First-principles data

Within DFT (PBEsol), Rh₃Cu (space group Pmmm) (on the lattice of Pt3Cu) is found to have an electronic density of states near the Fermi level (within about 0.2 eV) of 1.472 states/eV per atom and an average Fermi velocity of 2.561 10⁵ m/s.
Within GFN1-xTB (tight binding), α-silicon nitride (+2.4% uniaxial strain along [11-20]) (remark: doubtful) is found to have a reciprocal of the direction-averaged inverse hole effective mass of 2.325 mₑ.
Within LAK, Ta₂NbN₃ (space group P6̄m2) is found to have an electronic density of states near the Fermi level (within about 0.2 eV) of 0.030 states/eV per atom.
Within MACE-MPA-0 (machine-learned potential), delta-HAlO₂ (space group Pmn2₁) is found to have an average volume per atom of 7 A^3/atom. In experiments on it, the volume is 7.05 Å³/atom (diffraction).
ordered Ga₀.₇₅Al₀.₂₅N (space group P3m1) was studied in PET-OMAD-S+D3(BJ) (machine-learned potential), where its average volume per atom equals 11 A^3/atom.
Ga5Al3Te8 (space group P3m1) was studied in PET-MAD-S 1.6+D3(BJ) (machine-learned potential), where its average volume per atom equals 31 A^3/atom.
MgPbSSe (space group R3m) was studied in DFT (PBE), where its lattice parameter a equals 4.036 Å, its cell parameter along the c axis equals 20.30 Å, its volumetric mass density equals 5.961 g/cc, its mean NN distance equals 2.796 Å, its smallest first-neighbour distance of selenium equals 2.815 Å and its maximum distance from Se to its first-shell neighbors equals 3.034 Å.
Within GW (G₀W₀@PBE), HfGeSi₂O₈ (space group Pm) is found to have a calculated smallest valence-to-conduction band gap at the same k-point of 3.960 eV.
InGaAlN₃ (space group Cm) was studied in DFT (PBE) (remark: doubtful), where its mean high-frequency relative permittivity equals 6.442.
TiTaW (space group Imma) was studied in EAM (force field), where its average volume per atom equals 18 A^3/atom.
Within DFT-LDA, TaPt₃ (space group Pm3̄m) (remark: without LO-TO splitting) is found to have a maximum zone-center phonon frequency (no LO-TO splitting) of 166 1/cm.
Ta2Mo2GeSi7 (space group Imm2) was studied in r2SCAN+rVV10 (remark: doubtful: it includes the strain energy of another functional's geometry), where its formation energy from the elements equals -0.4 eV atom⁻¹.